First-principles data

| crystal | space group | case | expt. | functional | remark | result |
|---|---|---|---|---|---|---|
| MgTi2Au3 | P4/mmm | - | - | r²SCAN | - | DOS near E_F (about ±0.2 eV) 0.652 states/eV per atom; spin polarization P close to the Fermi level 21.26 %; maximum spin magnetic moment on a single atom 0.904 μ_B |
| Ga3AlP3N | R3m | - | - | r²SCAN | - | volume per atom 18 Å3/atom |
| Ca3 N6 W2 | I4/mmm | (001) plane strained biaxially by -2.4% | - | MS1 | - | DOS near E_F (about ±0.4 eV) 0.087 states/eV per atom |
| In3 Ir2 Mg3 Ru1 | P6̄2m | - | - | HSE06 | - | DOS near E_F (about ±0.2 eV) 0.384 states/eV per atom |
| ordered GaAs₀.₅Sb₀.₅ | P3m1 | at a pressure of 4 GPa | GaAs0.5Sb0.5 (alloy, F-43m) at ambient pressure: band gap 0.81 eV | r²SCAN0 | - | calculated smallest direct gap 1.101 eV |
| zinc blende CdSe | F4̄3m | -2.4% strain along [111], no Poisson relaxation | unstrained CdSe (zincblende, F-43m): band gap 1.7 eV (300 K) | WC | - | calculated smallest direct gap 0.395 eV |
| Cl1 Cs2 Hg1 | Cmcm | - | - | PBEsol | - | bulk modulus 8 GPa |
| Cu2 Ge1 La2 Zn1 | P6̄m2 | - | - | PET-OMat-S (machine-learned potential) | doubtful: the cell is unstable against strain in DFT | Hill shear modulus 18.14 GPa; Young's modulus (Voigt–Reuss–Hill average) 49.82 GPa; second-order elastic constant C11 107.8 GPa; second-order elastic constant C12 54.39 GPa; second-order elastic constant C13 46.57 GPa; second-order elastic constant C33 85.22 GPa |
| Ru1 Ti1 V1 W1 | F4̄3m | - | - | OFR2 | - | DOS near E_F (about ±0.2 eV) 0.576 states/eV per atom; average v_F 4.543 10⁵ m/s |
| Ru3Zn2Si | Cmmm | on the lattice of Ru3Al2Si | - | PBEsol | without LO-TO splitting | highest optical phonon frequency at Γ 390 cm^-1 |
| ordered Mg₀.₅Hg₀.₅S | Cm | - | - | PBEsol | - | m_h* (harmonic average over directions) 0.388 m_e; Hill shear modulus 16.71 GPa; Young's modulus (Voigt–Reuss–Hill average) 45.74 GPa; ν_H 0.369; longitudinal sound velocity v_l (polycrystalline) 3.996 km s⁻¹ |
| Cd5 Se6 Zn1 | P3m1 | with the lattice vectors of Cd₅ZnS₆ | - | B3LYP+SOC | - | calculated band gap 2.0 eV |
| Cu4 Ni1 Ta1 | F4̄3m | - | - | SevenNet-l3i5 (machine-learned potential) | - | longitudinal sound velocity v_l (polycrystalline) 5.320 km s⁻¹; v_t (polycrystal) 2.058 km s⁻¹; θ_D from elastic constants 299.4 K |
| Ge1 Hf1 | P6₃/mmc | initialized in the NiAs-type phase | Ge1 Hf1 (Pnma): resistivity 160 μΩ cm (polycrystal, 293 K, four-probe) | r²SCAN | - | 300 K lattice-scattering resistivity in the basal plane 26.75 μΩ·cm; ρ_c (phonon-limited, 300 K) 24.17 μΩ·cm; EPC constant λ 0.278; electron mean free path at 300 K 11.62 nm |
| 2H delafossite CuAlO₂ | - | - | CuAlO2 (delafossite, R-3m): thermal conductivity 3.5 W/(m K) (298 K), thermal conductivity 3.5 W/(m K) (298 K, bulk material) | r²SCAN | - | lattice thermal conductivity at 300 K, averaged over x, y and z 64.69 W/m-K; κ_lat ⊥ c at 300 K 57.04 W/m-K; c-axis κ_lat at 300 K 79.99 W/m-K; lattice thermal conductivity (κ_xx + κ_yy + κ_zz)/3 at 300 K with one isotope per element 65.67 W/m-K |
| PtGe | P4/nmm | - | - | PBEsol | - | ρ_0λ along c 20.93 10⁻¹⁶ Ω m² |
| 3R-MoSSe | R3m | - | - | GAM | - | calculated smallest direct gap 1.559 eV |
| As1 Sc2 Se1 | P4/mmm | - | - | PBEsol | - | DOS near E_F (about ±0.2 eV) 0.391 states/eV per atom; average v_F 6.265 10⁵ m/s; Hill shear modulus 58.48 GPa; Young's modulus (Voigt–Reuss–Hill average) 145.1 GPa; second-order elastic constant C11 165.2 GPa; second-order elastic constant C12 85.80 GPa |
| S2 Sn1 Sr1 | Pmc2₁ | - | - | rVV10 | - | m_h* (harmonic average over directions) 0.105 m_e; Hill shear modulus 22.56 GPa; Young's modulus (Voigt–Reuss–Hill average) 57.60 GPa; Γ-point frequency of the computational cell's topmost phonon branch 242.9 cm^-1; ν_H 0.277; longitudinal sound velocity v_l (polycrystalline) 4.198 km s⁻¹ |
| TiSe | P63/mmc | - | volume 17.06 Å³/atom (diffraction) | r²SCAN | - | volume per atom 17 Å3/atom |
| alpha-NaAlO₂ | - | - | - | LDA | - | calculated band gap 5.0 eV |
| BaCaSnBi | Pmmm | - | - | rev-vdW-DF2 | - | calculated band gap 0.0 eV |
| C4 Si3 Ti1 | P4̄m2 | - | - | GLLB-SC | doubtful | electron effective mass m* 0.39 m_e |
| Ga4NP2As | Cm | +2.4% biaxial strain in the (001) plane, other dimensions held | - | r²SCAN+rVV10 | - | calculated band gap 0.0 eV |
| Be1 Cd2 Se4 Zn1 | P4̄2m | - | - | r²SCAN | - | relative permittivity ε_r (electronic contribution, averaged over directions) 6.301; mean long-wavelength refractive index 2.510 |
| Ga2 Ge1 Se1 | I4̄2d | - | - | HSE06 | - | volume per atom 24 Å3/atom |
| Tl4O4Cl2IBr | Fmm2 | - | - | r²SCAN+D3(BJ) | doubtful | m_h* (harmonic average over directions) 0.855 m_e |
| Te | P3₁21 | +1% strain along [0001], no Poisson relaxation | - | PBEsol | doubtful: it relaxed to a cell whose proportions differ from the given one's by over 8% | frequency of the lowest Γ-point optical mode (negative values denote imaginary frequencies) 80.56 cm^-1 |
| S4 Sn1 Ti1 | I4̄ | - | - | PBEsol | - | θ_D from elastic constants 195.6 K |
| LiScTe2 | P-3m1 | - | - | LDA | - | Hill shear modulus 29.42 GPa; Young's modulus (Voigt–Reuss–Hill average) 71.62 GPa; second-order elastic constant C11 85.84 GPa; second-order elastic constant C12 28.58 GPa; second-order elastic constant C13 21.47 GPa |
| Ag1 Cd1 Cu1 Ge1 S4 | I4̄ | - | - | r²SCAN | - | frequency of the lowest Γ-point optical mode (negative values denote imaginary frequencies) 44.55 cm^-1 |
| B1 In3 P4 | R3m | with the lattice vectors of Ga₃BP₄ | - | PBEsol | without LO-TO splitting | highest optical phonon frequency at Γ 821 cm^-1 |